Calculated properties

Formula, Space group, Case, Method, Atomic volume [Å3/atom], lab value
IrGe, C2/m, -, SevenNet-l3i5 (machine-learned potential), 16.2, IrGe (Pnma): volume 15.37 Å³/atom (diffraction)
MoV2SeTe5, Cm, -, r²SCAN+rVV10, 25.1, -
VTaNa2S4, P-62m, -, DFT-r2SCAN, 17.1, -
HgAsP, R3m, -, DFT-PBEsol, 23.7, -
tetragonal lanthanum orthovanadate, -, -, rSCAN, 15.1, "LaVO4 (P21/c): volume 13.90 Å³/atom (293 K, diffraction)"
VAg3Se4, Imm2, -, MACE-MPA-0 (machine-learned potential), 27.8, -
Zr2Nb2CN3, Imm2, -, SevenNet-l3i5 (machine-learned potential), 12.3, -
CaIrP, Pmc21, -, DFT-PBEsol, 19.0, -
stannite-type HgCu2GeS4, -, -, r²SCAN+D3(BJ)-ATM+SOC, 19.6, volume 19.84 Å³/atom (diffraction)
Ba2Zn2Sn, C2/c, -, PET-OMAD-S (machine-learned potential), 29.1, -
AlRh2W, P4/mmm, (100)-plane biaxial strain: +1%, PET-OMat-S (machine-learned potential), 14.4, -
InPd6Mg, P4/mmm, -, DFT-r2SCAN, 15.6, -